Computed values

At the DFT (PBEsol) level, WMoN [R3m] (with the lattice vectors of TaMoN) shows a mean NN distance of 2.170 angstrom and a W-site bond length averaged over the 3 nearest neighbours of 2.168 angstrom. According to r2SCAN meta-GGA, delafossite CuAlO2 [R-3m] has a calculated electronic band gap of 2.28 eV. At the r2SCAN meta-GGA level, B<sub>2</sub>NAs [P-4m2] (biaxial ε<sub>∥</sub> = -1%, (100) plane) shows a total energy per atom referenced to zero strain of 3.461 meV atom⁻¹ and an average of the two in-plane principal stresses (tension taken as positive) of -5.607 GPa. At the DFT (PBEsol) level, beta-NaN<sub>3</sub> (initial space group R3m) shows an E<sub>form</sub> of -0.18 eV/atom. Experimentally, it has a formation enthalpy of 22 kJ/mol (298 K). According to PET-OMat-S (machine-learned potential), Cd<sub>2</sub>HgSeTe<sub>2</sub> [I-4m2] (remark: without LO-TO splitting) has a highest-frequency Γ mode without LO–TO splitting of 153 cm^-1. According to revPBE, NbCu [P6<sub>3</sub>/mmc] (remark: doubtful) has an electronic density of states near the Fermi level (within about 0.2 eV) of 0.628 states/eV per atom and a Fermi velocity averaged over the Fermi surface of 2.803 10⁵ m/s. According to DFT (PBEsol), θ-TaN has an a-axis lattice constant of 2.924 angstrom, a c of 2.871 angstrom, a calculated density of 15.23 g cm⁻³ and a mean NN distance of 2.216 angstrom. Experiment gives it a = 2.936, c = 2.885 Å (B_h). Experiment gives TaN (hexagonal) a density of 14.36 g/cm³ (X-ray density). At the DFT (PBEsol) level, tetragonal TlInSe<sub>2</sub> shows a G<sub>H</sub> of 14.83 GPa, an E<sub>VRH</sub> of 38.21 GPa, an elastic tensor component C<sub>11</sub> of 46.30 GPa, an elastic tensor component C<sub>12</sub> of 17.93 GPa and an elastic tensor component C<sub>13</sub> of 17.51 GPa. In the lab, it shows a C11 of 42.11 GPa (single crystal, ultrasonic pulse-echo overlap), a C12 of 12.59 GPa (single crystal, ultrasonic pulse-echo overlap) and a C13 of 8.93 GPa (single crystal, ultrasonic pulse-echo overlap). According to DFT (PBEsol), Ni<sub>3</sub>SnIn<sub>2</sub> [P-6m2] has a ρ(300 K) of 9.7 μΩ-cm. At the DFT (PBEsol) level, bromellite (BeO) (at 20 GPa) shows an atomic volume of 6.4 Å³/atom. Measurements on BeO (P63mc) at ambient pressure find a volume of 6.90 Å³/atom (diffraction). According to AM05+SOC, rock-salt RbCl (at 2 GPa) has a calculated lowest direct bandgap of 5.374 eV. Experimentally, RbCl (Fm-3m) at ambient pressure has a band gap of 8.29 eV. At the r2SCAN meta-GGA level, CaZn<sub>2</sub>Sb<sub>2</sub> [P-3m1] (+2% equibiaxial strain in (0001), other strain components zero) shows a calculated electronic band gap of 0.00 eV. Experiment gives unstrained CaZn2Sb2 (P-3m1) a band gap of 0.26 eV (polycrystal, thermal gap from the Seebeck maximum).